DFT results

As measured, CsPbI2Br (P21/m) at ambient pressure has a volume of 48.16 Å³/atom (295 K, diffraction). With DFT-PBEsol, we obtain for CsPbI2Br (space group P4/mmm) (at 2 GPa) a V/N of 42 Å³ per atom.
Calculations on MoCu (space group P4/nmm) with DFT-PBEsol (remark: without LO-TO splitting) yield a top zone-centre optical mode of 281 cm^-1.
With rev-vdW-DF2, we obtain for OsFe3B8 (osmium iron boride) (space group Amm2) (with the lattice vectors of OsRu3B8) a N(E) within ~0.4 eV of EF of 0.377 states/eV per atom.
With DFT-PBE, we obtain for LuAu2 (space group I4/mmm) a ρλ along the c-axis of 13.67 10⁻¹⁶ Ω m².
With SevenNet-l3i5 (machine-learned potential), we obtain for Ge4S2SeTe (space group Pm) (remark: doubtful: it includes the strain energy of another functional's geometry) a ΔHf of -0.2 eV/atom.
Calculations on GeSi3O8 (space group C2) with PET-OMat-S (machine-learned potential) yield a bulk modulus K of 16 GPa.
Calculations on Ta2NbN3 (space group Imm2) (-0.75% uniaxial strain along [010]) with DFT-PBEsol yield a first-shell N bond distance (max.) of 2.220 Å and an average Poisson strain of 0.138 %.
With DFT (r2SCAN), we obtain for TiNbAlC (titanium niobium aluminum carbide) (space group P-3m1) (ε_[0001] = +1.2%, uniaxial) a V/N of 14 Å³ per atom.
Calculations on HfGeSi2O8 (space group Immm) with SevenNet-0 (machine-learned potential) (remark: without LO-TO splitting) yield a top zone-centre optical mode of 922 cm^-1.
With BKS (force field), we obtain for silicon dioxide (space group I41/amd) an energy per atom referenced to the Pccn structure of -119.2 meV/atom.
Calculations on AlB7P8 (space group Pmm2) with GFN1-xTB (tight binding) yield a V/N of 17 Å³ per atom.
With DFT-PBEsol, we obtain for YSc2In2N5 (yttrium scandium indium nitride) (space group R-3m) ((11-20) biaxial strain, ε = -0.5%) a V/N of 12 Å³ per atom.
With MACE-MPA-0+D3(BJ) (machine-learned potential), we obtain for an isolated sheet of GdYBr6 (gadolinium yttrium bromide) (biaxially strained in plane by -1%) a total energy per atom referenced to zero strain of 0.612 meV/atom and a mean in-plane 2D stress (positive = tensile) of -0.176 N/m.
With GLLB-SC, we obtain for In2AlN3 (space group Immm) (on the lattice of Sc2AlN3) a calculated E_gap of 2.7 eV.
With DFT-PBEsol, we obtain for TiCr3Al2C2 (titanium chromium aluminum carbide) (space group P3m1) a cell length a of 2.866 Å, a lattice parameter c of 12.82 Å, a crystal density of 5.131 g/cc, a mean NN distance of 2.136 Å, a shortest bond length from Al to its first coordination sphere of 2.634 Å and a first-shell Al bond distance (max.) of 2.866 Å.
With HSE03, we obtain for Hf4PtS2Se8 (space group P3m1) a calculated E_gap of 0.7 eV.